DFT results

formula & symmetry & case & theory & remark & result & measured \\
\hline
cubic tungsten trioxide & No. 221 & N atom occupying an O lattice site, 8.33% N substitution & r2SCAN meta-GGA & doubtful & largest local spin magnetic moment μ$_{spin}$ 0.592 μB & - \\
Heusler AlMn$_{2}$V & No. 225 & (110) face, 8.2-Å-thick slab & DFT (PBE) & doubtful & average nearest-neighbour interatomic distance 2.469 Å; film thickness measured between the outermost atomic centers 6.496 Å; shortest interatomic contact 2.402 Å & - \\
trigonal Cu$_{2}$AgNi & No. 164 & - & DFT-LDA & doubtful: it includes the strain energy of another functional's geometry & formation enthalpy 0.21 eV atom⁻¹ & - \\
monoclinic HgCd$_{3}$STe$_{2}$Se & No. 8 & - & DFT (PBE) & doubtful: it includes the strain energy of another functional's geometry & E$_{mix}$ (ref. Cd$_{3}$HgSTe$_{3}$ and Cd$_{3}$HgSSe$_{3}$, both R3m) 8.785 meV/atom & - \\
monoclinic In$_{2}$TeSe & No. 8 & two-dimensional crystal, 2-layer stack & HSE06@PBE & - & calculated lowest direct band-gap energy E$_{dir}$ 1.565 eV & - \\
PbHgTe2 & P3m1 & sheet, 1 layer & rev-vdW-DF2 & - & calculated lowest direct band-gap energy E$_{dir}$ 0.462 eV & - \\
zinc oxide & - & (110)-oriented film, approximately 9 Å thick, with Ni on the outermost Zn sites & DFT (PBEsol) & - & E$_{vac}$ − E$_{F}$ 5.45 eV & - \\
trigonal MoW$_{2}$TaS$_{8}$ & No. 156 & - & r²SCAN+rVV10 & - & electronic density of states near the Fermi level (within about 0.4 eV) 0.167 states/eV per atom & - \\
2H-zinc selenide & - & (10-10) face, 3.4-Å-thick slab & PBE+U & doubtful: it includes the strain energy of another functional's geometry & E$_{surf}$ 0.24 J/m² & ZnSe (F-43m): surface energy 0.6 J/m² ((110) face, fracture energy, fracture experiments) \\
monoclinic Zr$_{2}$Si$_{3}$Ge & No. 5 & (100) face, 4.5-Å-thick slab & PET-OMat-S (machine-learned potential) & - & E$_{surf}$ 1.39 J/m² & - \\
beta-H$_{2}$NiO$_{2}$ & - & - & r²SCAN+rVV10 & - & largest local spin magnetic moment μ$_{spin}$ 1.686 μB & ordered moment 2 μB (beta, brucite type, powder, for Ni, neutron diffraction) \\
hexagonal GaRu$_{3}$ & No. 194 & - & DFT (PBEsol) & - & cell parameter a 5.390 Å; lattice parameter c 4.307 Å; density 11.43 g/cm³; average nearest-neighbour interatomic distance 2.641 Å; shortest interatomic contact 2.641 Å & - \\
cubic CoFeCrSi & No. 216 & neutral Cr vacancy, 32-atom simulation cell, with respect to the elemental phases & MACE-MPA-0 (machine-learned potential) & - & E$_{form}$ 0.43 eV & - \\
orthorhombic AlGaB$_{2}$N$_{4}$ & No. 38 & neutral N vacancy (next to 2 Al and 2 B), cell size N$_{atoms}$ = 32 & HSE06@PBE & - & calculated maximum bandgap in the neighbourhood of the Fermi energy 1.986 eV; calculated highest occupied to lowest unoccupied eigenvalue gap 1.198 eV; total magnetization of the cell 1 μB; largest local spin magnetic moment μ$_{spin}$ 0.062 μB & - \\
trigonal CrLiPBr & No. 156 & Te atom occupying a Br lattice site, substitution level 1/9 & DFT (PBEsol) & - & cell parameter a 3.549 Å; lattice parameter c 6.412 Å; mean dopant–neighbour distance over the 6 closest atoms 2.742 Å; ΔV/V (per-atom volumes) 0.722 % & - \\
tetragonal PbAu$_{2}$Ca$_{2}$ & No. 127 & (100) face, 11.9-Å-thick slab & PBEsol+D3(BJ) & - & calculated band-gap energy 0.00 eV & - \\
Ca2N & R-3m & - & CHGNet 0.3.0 (machine-learned potential) & doubtful: it relaxed to a cell whose proportions differ from the given one's by over 8% & atomic volume 26.9 Å^3/atom & volume 24.02 Å³/atom (298 K, diffraction) \\
delta-Al$_{3}$Pd$_{2}$ & No. 164 & Pt atom occupying a Pd lattice site, substitution level 1/12 & DFT (PBE) & - & substitutional energy -0.58 eV & - \\
trigonal Hg$_{2}$SSe & No. 156 & (11-20) face, 8.5-Å-thick slab & DFT (PBEsol) & - & EA 4.70 eV & - \\
W2S3Se & P3m1 & neutral S vacancy (site 1 of 3), 24-atom cell & GFN1-xTB (tight binding) & - & calculated maximum bandgap in the neighbourhood of the Fermi energy 0.296 eV; calculated highest occupied to lowest unoccupied eigenvalue gap 0.296 eV & - \\
cubic copper & No. 225 & neutral H interstitial defect, cell size N$_{atoms}$ = 27 & DFT (PBEsol) & - & electronic density of states near the Fermi level (within about 0.4 eV) 0.285 states/eV per atom & - \\
orthorhombic NiCoGeSi & No. 25 & (110) face, 8.9-Å-thick slab & DFT-LDA & - & electronic density of states near the Fermi level (within about 0.2 eV) 0.640 states/eV per atom & - \\
monoclinic Al$_{6}$InScN$_{8}$ & No. 8 & - & WC & - & conduction-band effective mass 0.32 m_0 & - \\
monoclinic titanium orthosilicate & No. 5 & Ta atom occupying a Ti lattice site, substitution level 1/6 & HSE06 hybrid DFT & - & calculated maximum bandgap in the neighbourhood of the Fermi energy 4.704 eV; calculated highest occupied to lowest unoccupied eigenvalue gap 0.311 eV; total magnetization of the cell 1 μB; largest local spin magnetic moment μ$_{spin}$ 0.327 μB & - \\
HAlSO & - & two-dimensional crystal & DFT (PBE) & doubtful: the cell and its end members may not have kept one structure & mixing energy relative to isostructural HAlO$_{2}$ and HAlS$_{2}$ sheets -8.404 meV/atom & - \\
monoclinic HfO2 & P21/c & (010) surface, 5.2 Å film & DFT (PBEsol) & - & E$_{vac}$ − E$_{VBM}$ 3.87 eV & - \\
CuAu-type PtNi & - & (110) face, 7.6-Å-thick slab & DFT (PBEsol) & - & net spin moment 0.47 Bohr magnetons per atom & - \\
monoclinic In$_{6}$C$_{3}$Te$_{2}$S & No. 8 & - & revPBE+D3(BJ) & - & atomic volume 23.4 Å^3/atom & - \\
rhombohedral BiNaH$_{6}$ & No. 148 & - & r²SCAN+rVV10 & - & electronic density of states near the Fermi level (within about 0.4 eV) 0.051 states/eV per atom & - \\
rhombohedral GaInP$_{2}$ & No. 166 & (11-20) face, 3.7-Å-thick slab & DFT (PBEsol) & - & E$_{surf}$ 0.56 J/m² & - \\
monoclinic Al$_{3}$GaP$_{2}$As$_{2}$ & No. 6 & Sn atom occupying a Ga lattice site, substitution level 1/4 & DFT-LDA & doubtful & total magnetization of the cell 0.000 μB; largest local spin magnetic moment μ$_{spin}$ 0.000 μB & - \\
rhombohedral KCsH$_{2}$ & No. 166 & Sr atom occupying a Cs lattice site, substitution level 1/7 & PBE+D3(BJ) & doubtful: the k-mesh, or the interpolation on it, may be too coarse & total magnetization of the cell 0.042 μB; largest local spin magnetic moment μ$_{spin}$ 0.001 μB & - \\